DFT results

formula; space group; system; expt.; functional; result
AgPd₂Br₅; Fdd2, no. 43; nonmagnetic calculation; -; r2SCAN+rVV10; heat of formation -0.3 eV atom⁻¹
Ba7O2(O2)5; Cmcm; -; -; derived from G0W0 from HSE06; E_g(G0W0) − E_g(HSE06) 1.19 eV
barium antimonate; P-31m, no. 162; -; -; r2SCAN+rVV10; magnetic moment 0.0 μ_B/atom
rutile manganese dioxide; -; -; volume = 9.25 Å³/atom (diffraction); r2SCAN+U; volume per atom 9 A^3/atom
RbCuF6; R-3m; -; -; r²SCAN; magnetic moment 0.0 μ_B/atom
Ag2HgSiTe4; I-42m; -; -; r2SCAN+rVV10; "ρ 6.40 g/cm3; energy above the lowest-energy combination of other phases 15 meV per atom; cohesion energy 2.84 eV atom⁻¹"
β-zirconium nitride chloride; -; -; -; diffusion Monte Carlo on cohesion (with LDA's fixed nodes, against r2SCAN+rVV10); diffusion Monte Carlo correction to the cohesive energy -0.11 eV atom⁻¹
Mg₂Ru₃TaO₁₂; I4₁md, no. 109; -; -; r²SCAN; "ρ 6.15 g/cm3; energy above the lowest-energy combination of other phases 60 meV per atom; cohesion energy 5.45 eV atom⁻¹"
Ir₂Be₂Si; I4/mmm, no. 139; -; -; r²SCAN; heat of formation -0.5 eV atom⁻¹
TiMnSn₄; P4/nbm, no. 125; -; -; r²SCAN; "shear modulus 39.8 GPa; E-modulus 99 GPa"
LiMn₃Se₄; I-42m, no. 121; -; -; r²SCAN; magnetic moment 0.0 μ_B/atom
MgRu₂Si₂; I4/mmm, no. 139; -; -; r²SCAN; "ρ 5.99 g/cm3; energy above the lowest-energy combination of other phases 33 meV per atom; cohesion energy 5.27 eV atom⁻¹; density of states at the Fermi level 0.19 per eV per atom"